Simulation summary

D03 Fe3Ga, under 6 GPa pressure by HISS (remark: doubtful: the result may have an error that comes from the set-up or the analysis; without LO-TO splitting) => highest optical phonon frequency at Γ 221 1/cm
beta-MoNi4, (001) biaxial strain, ε = +3% by HSE06 (remark: without LO-TO splitting) => highest optical phonon frequency at Γ 255 1/cm
Sc2ZrN3 in Immm by r²SCAN (remark: without LO-TO splitting) => highest optical phonon frequency at Γ 556 1/cm
ZrMoGe2Sb2 in P4mm by PET-MAD-S 1.6 (machine-learned potential) (remark: without LO-TO splitting) => highest optical phonon frequency at Γ 234 1/cm
PH2F3 in Cmcm, under 2 GPa pressure by r²SCAN+D3(BJ) (remark: doubtful: it relaxed to a cell whose proportions differ from the given one's by over 8%; without LO-TO splitting) => highest optical phonon frequency at Γ 2691 1/cm
Sr2SCl2 in R-3m, in the Sr2SBr2 lattice by rVV10 (remark: without LO-TO splitting) => highest optical phonon frequency at Γ 229 1/cm
Lu3AlC in Pm-3m, in the Y3AlC lattice by HSE06 (remark: without LO-TO splitting) => highest optical phonon frequency at Γ 367 1/cm
Na2HfSeO6 in R-3 by MACE-MPA-0 (machine-learned potential) (remark: without LO-TO splitting) => highest optical phonon frequency at Γ 752 1/cm
γ-N, under 3 GPa pressure by r²SCAN+D3(BJ) (remark: without LO-TO splitting) => highest optical phonon frequency at Γ 2422 1/cm; vs expt.: N2 (Pa-3) at ambient pressure: highest zone-centre phonon 2328 cm⁻¹ (Raman)
TlInS in Cmcm, on the lattice of KInS by PET-MAD-S 1.6 (machine-learned potential) (remark: without LO-TO splitting) => highest optical phonon frequency at Γ 198 1/cm
PbTiS2Se2 in P3m1, in the SnTiS2Se2 lattice by rVV10 (remark: without LO-TO splitting) => highest optical phonon frequency at Γ 296 1/cm
BeCd3Se2Te2 in Pmm2, on the lattice of BeMg3Se2Te2 by r²SCAN (remark: without LO-TO splitting) => highest optical phonon frequency at Γ 454 1/cm